First-principles data

Task: estimate the PBEsol+U result for BaSrMn₂O₆ (space group P6̄m2) (magnetic moments reversed on every other (0001) plane).
Answer: largest single-site spin moment (m_max) 2.916 Bohr magnetons

Task: estimate the PBEsol result for monoclinic NiWO₄ (magnetic moments reversed on every other (001) plane).
Answer: largest single-site spin moment (m_max) 1.454 Bohr magnetons and relative energy E_rel (FM-initialized state taken as zero) -18.01 meV per Ni atom
Measurements on NiWO4 (P2/c) find an ordered moment of 2.25 μB (for Ni, by neutron diffraction, on a single crystal).

Task: estimate the PBE result for Ni4Hf4Ge7 (space group I4/mmm).
Answer: largest single-site spin moment (m_max) 0.000 Bohr magnetons

Q: What does PBE+U give for Cr2V2O7 (space group Ima2)?
A: The largest single-site spin moment (m_max) is 3.710 Bohr magnetons.